Simulation summary

According to DFT-r2SCAN, polar orthorhombic (Pca21) HfO2 with Al on 12.5% of the cation sites and compensating vacancies on 3.12% of the O sites (stress-free, one quasi-random Hf28Al4O62 cell) (remark: not checked against measurements; a more distorted form of the stress-free polar phase is lower) has an a lattice parameter of 5.278 Å, a b-axis lattice parameter of 4.982 Å and a c of 5.046 Å. At the DFT-PBEsol level, zb-Al0.67Sc0.33N:Ga with Ga on 50% of cation sites (zero pressure, one Ga24Sc16Al8N48 SQS) shows an a lattice parameter of 4.593 Å. At the DFT-r2SCAN level, polar orthorhombic (Pca21) ZrO2 with La on 6.25% of the cation sites and compensating vacancies on 1.56% of the O sites ((001) film at -2% biaxial strain, one quasi-random Zr30La2O63 cell) (remark: not checked against measurements) shows an a lattice parameter of 5.211 Å, a b-axis lattice parameter of 4.997 Å and a c of 5.213 Å. At the DFT-PBEsol level, polar orthorhombic (Pca21) ZrO2 with Gd on 6.25% of the cation sites and compensating vacancies on 1.56% of the O sites (stress-free, one quasi-random Zr30Gd2O63 cell) (remark: not checked against measurements) shows an a lattice parameter of 5.262 Å, a b-axis lattice parameter of 5.077 Å and a c of 5.111 Å. At the DFT-PBEsol level, perovskite-type SrTiO3 with 2 In on the Ti sublattice and 1 vacancy on the O sublattice per 8 formula units (lowest-energy configuration found, zero stress, space group P1, pseudocubic axes with a ≤ b ≤ c) (remark: not checked against measurements) shows a unit cell parameter a of 3.907 Å, a unit cell parameter b of 3.942 Å, a lattice constant c of 4.000 Å, a V_cell/Z of 61.60 Å³, a mean interoctahedral B–X–B bond angle of 165.2 ° and a max(abs(α − 90°), abs(β − 90°), abs(γ − 90°)) of 0.3 °. According to DFT-r2SCAN, Os8Y3B6 in #69 (lattice constants ordered as a < b < c) has a unit-cell parameter a of 5.499 Å, a unit-cell parameter b of 9.508 Å and a lattice constant c of 17.641 Å. As measured, it has a = 5.479, b = 9.514, c = 17.697 Å (single crystal, 295 K, single-crystal X-ray diffraction, on the paper's own axes). At the DFT-PBEsol level, planar-constrained hexagonal h-GaN with 33.3% of the cations replaced by In (lattice-matched in plane to wurtzite (0001), biaxially strained by 0%, one SQS supercell (Ga32In16N48)) (remark: not checked against measurements) shows an a lattice parameter of 3.299 Å and a c of 5.301 Å. At the DFT (LDA) level, polar orthorhombic (Pca21) HfO2 with Gd on 6.25% of the cation sites and compensating vacancies on 1.56% of the O sites ((111) film, -2% epitaxial strain, one Hf30Gd2O63 SQS supercell) (remark: not checked against measurements) shows an a lattice parameter of 5.150 Å, a b-axis lattice parameter of 4.962 Å and a c of 5.009 Å. At the DFT-PBEsol level, anatase TiO2 ((100) film at +2% biaxial strain, space group Imma, the ideal anatase cell's axes) (remark: not checked against measurements) shows a unit cell parameter a of 3.706 Å, a unit cell parameter b of 3.845 Å, a lattice constant c of 9.744 Å and a V_cell/Z of 34.71 Å³. According to DFT-PBEsol, GaN in the NaCl (B1) structure containing 12.5% zinc and 12.5% hafnium on the metal sites (zero pressure, one Ga36Zn6Hf6N48 SQS) (remark: not checked against measurements) has an a lattice parameter of 4.287 Å. At the DFT-HSE06 level, wurtzite AlN with In on 8.33% of the cation sites and Lu on 8.33% of the cation sites (stress-free, one quasi-random Al40In4Lu4N48 cell) (remark: not checked against measurements) shows an a lattice parameter of 3.192 Å and a c of 5.076 Å. According to DFT-PBEsol, zb-Al0.67Sc0.33N:Lu with Lu on 2.08% of cation sites (zero pressure, one Al31Sc16LuN48 SQS) (remark: not checked against measurements) has an a lattice parameter of 4.547 Å. At the DFT (LDA) level, anatase-phase TiO2 in which 2 Sc and 2 Ta replace Ti atoms in a cell of 8 formula units (lowest-energy configuration found, relaxed to zero stress, space group P-1, parent anatase axes with a ≤ b) (remark: not checked against measurements) shows a unit cell parameter a of 3.811 Å, a unit cell parameter b of 3.817 Å, a lattice constant c of 9.820 Å, a V_cell/Z of 35.72 Å³ and a max(abs(α − 90°), abs(β − 90°), abs(γ − 90°)) of 0.2 °. At the DFT-r2SCAN level, wurtzite GaN alloyed with Gd at 33.3% of the cation sites ((0001) film, +1% epitaxial strain, one Ga32Gd16N48 SQS supercell) (remark: not checked against measurements) shows an a lattice parameter of 3.447 Å and a c of 5.316 Å. According to DFT (LDA), wurtzite AlN alloyed with B at 8.33% of the cation sites ((0001) film, +3% epitaxial strain, one Al44B4N48 SQS supercell) (remark: not checked against measurements) has an a lattice parameter of 3.137 Å and a c of 4.777 Å. According to DFT-PBEsol, rutile TiO2 with 2 Ga for Ti and 1 O vacancy in 8 formula units (lowest arrangement found, stress-free, space group P1, the ideal rutile cell's axes a ≤ b) (remark: not checked against measurements) has a unit cell parameter a of 4.593 Å, a unit cell parameter b of 4.596 Å, a lattice constant c of 2.968 Å, a V_cell/Z of 31.32 Å³ and a max(abs(α − 90°), abs(β − 90°), abs(γ − 90°)) of 1.9 °.